First-principles data

With vdW-DF-cx, we obtain for triclinic C$_{26}$H$_{12}$S$_8$ (space group P$\bar{1}$) (remark: doubtful: the cell may not be fully relaxed) a theoretical lowest direct band-gap energy E$_{dir}$ of 1.424 eV.

With GGA-PBEsol, we obtain for tetragonal Zr$_3$Ba$_4$O$_{10}$ (space group I4/mmm) (at 4 GPa) a theoretical lowest direct band-gap energy E$_{dir}$ of 3.251 eV.

With HSE06, we obtain for rhombohedral Pb$_4$MgS$_5$ (space group R$\bar{3}$m) a theoretical lowest direct band-gap energy E$_{dir}$ of 1.067 eV.

With LDA, we obtain for ZrTiSnS6 (space group R3) (+1% biaxial strain in the (0001) plane) a theoretical lowest direct band-gap energy E$_{dir}$ of 0.701 eV.

With SCAN, we obtain for monoclinic SO$_3$ (space group P2$_1$/c) a theoretical lowest direct band-gap energy E$_{dir}$ of 6.130 eV.

Calculations on AlGaIn4P6 (space group Cm) (cell parameters taken from In4GaAlAs6) with GGA-PBEsol yield a theoretical lowest direct band-gap energy E$_{dir}$ of 0.349 eV.

With GLLB-SC, we obtain for orthorhombic WBi$_2$O$_6$ (space group Aea2) (under biaxial strain of -1% in the (100) plane) a theoretical lowest direct band-gap energy E$_{dir}$ of 3.613 eV.

With HISS, we obtain for rhombohedral HgS (space group R3m) a theoretical lowest direct band-gap energy E$_{dir}$ of 0.874 eV and a reciprocal of the direction-averaged inverse hole effective mass of 0.209 mₑ. In the lab, HgS (P3221) shows a band gap of 2.0 eV.

Calculations on C6H4S4 (space group P21/c) (at 6 GPa) with mTASK yield a theoretical lowest direct band-gap energy E$_{dir}$ of 1.407 eV.

Calculations on triclinic C$_6$H$_2$B$_2$Br$_2$Se$_4$ (space group P$\bar{1}$) (using the C$_6$H$_2$B$_2$Cl$_2$Se$_4$ cell parameters) with mBEEF yield a theoretical lowest direct band-gap energy E$_{dir}$ of 3.477 eV.

With r²SCAN, we obtain for monoclinic Au$_3$K$_2$CsC$_6$ (space group C2/m) a theoretical lowest direct band-gap energy E$_{dir}$ of 2.288 eV.

With r²SCAN, we obtain for cubic B$_4$SbAs$_3$ (space group P$\bar{4}$3m) a theoretical lowest direct band-gap energy E$_{dir}$ of 1.309 eV.

Calculations on KNbO3 (space group Amm2) with RS-DDH yield a theoretical lowest direct band-gap energy E$_{dir}$ of 4.833 eV.

With GGA-PBEsol, we obtain for trigonal BeNa$_2$GeP$_2$ (space group P3m1) a theoretical lowest direct band-gap energy E$_{dir}$ of 1.678 eV.

With evGW0@r2SCAN, we obtain for kyanite (Al$_2$SiO$_5$) (uniaxially strained by +1.5% along [010]) a theoretical lowest direct band-gap energy E$_{dir}$ of 9.097 eV. In experiments on unstrained Al2SiO5 (kyanite, P-1), the band gap is 9.4 eV (300 K, normal-incidence specular reflectance).

With HSE06, we obtain for tetragonal La$_8$O$_8$Te$_3$S (space group P4/mmm) a theoretical lowest direct band-gap energy E$_{dir}$ of 2.977 eV.

With r²SCAN, we obtain for AgCuIn2Te4 (space group I-4, #82) a theoretical lowest direct band-gap energy E$_{dir}$ of 0.436 eV.

Calculations on monoclinic benzene (C$_6$H$_6$) (space group P2$_1$/c) (at 2 GPa) with non-SCC DFTB+LJ (tight binding) yield a theoretical lowest direct band-gap energy E$_{dir}$ of 5.439 eV.

With HSE06+D3, we obtain for TiPt2S6 (space group R-3) a theoretical lowest direct band-gap energy E$_{dir}$ of 1.920 eV and a reciprocal of the direction-averaged inverse hole effective mass of 1.016 mₑ.

With HSE06, we obtain for rhombohedral Ge$_5$SSe$_2$Te$_2$ (space group R$\bar{3}$m) (at 1 GPa) a theoretical lowest direct band-gap energy E$_{dir}$ of 0.394 eV.

With HSE12, we obtain for SnSiSSe3 (space group P21/m) (on the lattice of SnGeSSe3) a theoretical lowest direct band-gap energy E$_{dir}$ of 1.812 eV.

Calculations on 21H-SiC with HSE06 yield a theoretical lowest direct band-gap energy E$_{dir}$ of 3.712 eV. Measurements on SiC (cubic, F-43m) find a smallest direct gap of 6.0 eV (300 K).

With GW (G0W0 from r2SCAN), we obtain for triclinic C$_9$H$_7$N$_5$ (space group P$\bar{1}$) (at 3 GPa) a theoretical lowest direct band-gap energy E$_{dir}$ of 5.856 eV.

Calculations on triclinic C$_{18}$H$_{14}$O$_2$Se$_2$ (space group P$\bar{1}$) (under biaxial strain of +1.5% in the (010) plane) with SCAN+rVV10 yield a theoretical lowest direct band-gap energy E$_{dir}$ of 1.148 eV.